[r²SCAN] Sm₁₁Ni₄In₉ (Cmmm, No. 65) (remark: 4f levels left out): computed energy band gap = 0.00 eV
[r²SCAN+D4] Cd(OH)Cl (P3̄m1, No. 164): atomic volume = 15.3 Å³ per atom [experimental value: Cd(OH)Cl (P63mc): volume = 14.87 Å³/atom (diffraction)]
[r²SCAN+rVV10] CaBi₄O₉ (P2/c, No. 13): computed energy band gap = 1.40 eV
[rev-vdW-DF2] CaAg₂Se₂ (P3̄m1, No. 164): mass per unit volume = 6.00 g cm⁻³, energy above the lowest-energy combination of other phases = 28 meV/atom
[HSE06] CuCd₂GaTe₄ (I4̄2m, No. 121): largest principal value of the lattice thermal conductivity tensor at 300 K (HSE06, phonon BTE) = 4.27 W m⁻¹ K⁻¹, increase in lattice thermal conductivity on isotopic purification at 300 K (HSE06) = 1.27 %
[r²SCAN+rVV10] Bi₂ScS₄Br (C2/m, No. 12): formation energy from the elements = -1.08 eV/atom
[r²SCAN+U with the gap of HSE06, with independent particles] Li2CuW2O8 (P-1): thin-film extinction coefficient (k) at λ = 248 nm = 0.14, optical constant n of the film at a wavelength of 248 nm = 2.41
[r²SCAN] D8m W₅Si₃, (101)-oriented surface: work function Φ = 4.68 eV
[r²SCAN, with independent particles] Ti₂Bi (I4/mmm, No. 139): thin-film extinction coefficient (k) at λ = 248 nm = 2.86, optical constant n of the film at a wavelength of 248 nm = 2.21
[r²SCAN+rVV10] Ag2ZnSiS4 (Pc): static k value = 8.4
[Boltzmann equation in r²SCAN+rVV10] Ta₂Se₉ (P1̄, No. 2): Wigner coherence term as a fraction of the total lattice thermal conductivity at 300 K (r2SCAN, Boltzmann transport) = 8.44 %, lattice thermal conductivity anisotropy ratio κ_max/κ_min at 300 K (BTE, r2SCAN) = 6.58, lowest principal lattice thermal conductivity at 300 K from the phonon Boltzmann equation with r2SCAN force constants = 0.55 W m⁻¹ K⁻¹, average phonon linewidth-to-frequency ratio at 300 K from the Boltzmann transport equation with r2SCAN = 2.27 %, average lattice thermal conductivity at 300 K from the Boltzmann transport equation with r2SCAN = 1.63 W m⁻¹ K⁻¹
[r²SCAN+rVV10] AgMgGaTe₃ (Cc, No. 9): mass per unit volume = 5.17 g cm⁻³, energy above the lowest-energy combination of other phases = 23 meV/atom, E_coh per atom = 3.09 eV/atom